Calculated properties

ordered InSb$_{0.75}$P$_{0.25}$ (P$\bar{4}$3m); PET-OMAD-S (machine-learned potential); V/N: 32 A^3/atom
TaWC2 (P3m1), -1.2% uniaxial strain along [1-100]; PBE; average DOS within approximately ±0.2 eV of the Fermi level: 0.613 states/eV per atom; average Fermi velocity: 3.489 10⁵ m/s; uniaxial stress σ (positive in tension): -1.237 GPa
In1 Se1, 2D form; PW91; E$_{vac}$ − E$_{CBM}$: 4.3 eV
Al1 Ga1 In1 P3 (P3m1); PBE0; calculated energy band gap: 2.7 eV
ordered GeS$_{0.5}$Se$_{0.5}$, 2D form, under an in-plane biaxial strain of +1%; WC; strain-induced change in total energy: 1.727 meV per atom; average in-plane stress (tensile positive): 0.669 N/m
wurtzite InP (P6$_3$mc); PET-OMat-S+D3(BJ) (machine-learned potential); V/N: 26 A^3/atom; vs experimental value: InP (F-43m): volume = 25.41 Å³/atom (diffraction)
Co4 Mo1 Ni2 Ta1 (Amm2), biaxial ε$_∥$ = +1.6%, (010) plane; LDA; magnetic moment: 0.1 μB/atom
Ba1 Hf1 O6 Sr1 Zr1 (Pmmm), at 2.5 GPa; PBE0@PBE; calculated smallest direct gap: 6.071 eV
ordered TiSi$_{0.5}$Ge$_{0.5}$ (Pmmm), biaxial ε$_∥$ = +3%, (001) plane; LDA (remark: doubtful); strain-induced change in total energy: 15.84 meV per atom
wurtzite CdS (P63mc); optB88-vdW; elastic stiffness constant C$_{44}$: 13.41 GPa; isotropic Poisson ratio (VRH): 0.376; isotropic aggregate V$_P$: 4.127 km/s; transverse acoustic velocity v$_T$ in polycrystalline form: 1.840 km/s; Debye temperature derived from elastic moduli: 208.6 K; vs experimental value: C44 = 14.3 GPa (wurtzite, single crystal, isothermal, static bending and torsion), Poisson's ratio = 0.38, longitudinal speed of sound = 4.25 km/s (single crystal, low temperature, resonant Brillouin scattering), transverse speed of sound = 1.8 km/s (300 K), Debye temperature = 215 K (from elastic constants, low-temperature limit, T = 0)
In4 S1 Se2 Te1 (P3m1); HSE06@PBE; calculated smallest direct gap: 0.618 eV
LiNbO3 (C2/m); MACE-MPA-0 (machine-learned potential); energy relative to the R$\bar{3}$c phase: 12.47 meV per atom
Co1 Ni1 Pt2 Si4 (Pm); revPBE; average DOS within approximately ±0.2 eV of the Fermi level: 0.272 states/eV per atom
O1 P2 Si2 (I4/mmm); PBE; ρ: 2.298 g/cm3; mean NN distance: 1.928 Å; unit-cell edge length a: 4.408 Å; c-axis lattice parameter: 9.975 Å; ⟨d⟩ from the P site to its 4 NNs: 2.365 Å
Fe1 Ni6 Pt1 (P4/mmm), biaxial ε$_∥$ = +1.5%, (001) plane; PBEsol; average DOS within approximately ±0.2 eV of the Fermi level: 1.273 states/eV per atom; spin polarization near the Fermi level: -61.81 %; maximum spin magnetic moment on a single atom: 2.804 μ_B; strain-induced change in total energy: 3.975 meV per atom; average in-plane stress (tensile positive): 3.785 GPa
F6 Mn1 Na1 V1 (P4$_2$nm), biaxial ε$_∥$ = +0.5%, (001) plane; CHGNet 0.3.0 (machine-learned potential); strain-induced change in total energy: 0.161 meV per atom; average in-plane stress (tensile positive): 0.374 GPa
Ag2 Hf1 O4 Sn1 (Cm); vdW-DF-cx; calculated energy band gap: 0.0 eV
Cd1 S5 Se1 Zn5 (P3m1), biaxial ε$_∥$ = -1.6%, (10$\bar{1}$0) plane; PET-OMat-S (machine-learned potential); strain-induced change in total energy: 4.073 meV per atom; average in-plane stress (tensile positive): -1.883 GPa
Fe5 Ni1 (Cmmm), biaxial ε$_∥$ = -0.75%, (001) plane; PBE; average DOS within approximately ±0.2 eV of the Fermi level: 0.859 states/eV per atom; spin polarization near the Fermi level: -52.07 %; maximum spin magnetic moment on a single atom: 2.628 μ_B; strain-induced change in total energy: 1.570 meV per atom; average in-plane stress (tensile positive): -2.538 GPa
K2TaNbO6 (P4mm); MACE-MPA-0 (machine-learned potential); V/N: 13 A^3/atom
As1 Cu4 P3 Zn4 (P$\bar{4}$3m), +3% (001) biaxial strain, out-of-plane dimension fixed; LDA; average DOS within approximately ±0.4 eV of the Fermi level: 0.102 states/eV per atom; average in-plane stress (tensile positive): 6.018 GPa
cubic BaMoO$_3$; SevenNet-l3i5 (machine-learned potential); G$_{VRH}$: 30.60 GPa; isotropic Young's modulus in the Voigt–Reuss–Hill (VRH) scheme: 85.85 GPa; elastic stiffness constant C$_{11}$: 170.2 GPa; elastic stiffness constant C$_{12}$: 135.3 GPa; elastic stiffness constant C$_{44}$: 44.52 GPa; isotropic Poisson ratio (VRH): 0.403; vs experimental value: shear modulus = 94 GPa (cubic perovskite)
NiAs-type NiBi (P6$_3$/mmc); r2SCAN; unit-cell edge length a: 4.122 Å; c-axis lattice parameter: 5.232 Å; ρ: 11.55 g/cm3; mean NN distance: 2.666 Å; shortest center-to-vertex distance in the Ni coordination polyhedron: 2.616 Å; longest Ni–X distance (X = first-shell neighbor): 2.716 Å; vs experimental value: a = 4.07, c = 5.33 Å (anti-NiAs type, 298 K)
Al4 Ba1 (I4/mmm), biaxial ε$_∥$ = +3%, (001) plane; r2SCAN; average DOS within approximately ±0.2 eV of the Fermi level: 0.274 states/eV per atom; strain-induced change in total energy: 12.98 meV per atom; average in-plane stress (tensile positive): 2.715 GPa